When Bi2Mn2Sr (P-3m1) is calculated with DFT-HSE06, the theoretical band gap is 0.92 eV.
When VHgO3 (P-1) is calculated with GW (G₀W₀@r2SCAN), the theoretical band gap is 3.22 eV.
We ran HSE06+D3 on In2Se3 (P-3m1) and found that its theoretical band gap is 0.46 eV. In experiments on In2Se3 (phase not stated), the band gap is 1.25 eV (298 K).
We ran DFT-HSE06 on ilmenite AgSbO3 (R-3) and found that its theoretical band gap is 1.82 eV. Experiment gives it an optical gap of 2.5 eV (at room temperature, by spectroscopic ellipsometry, on a pressed pellet).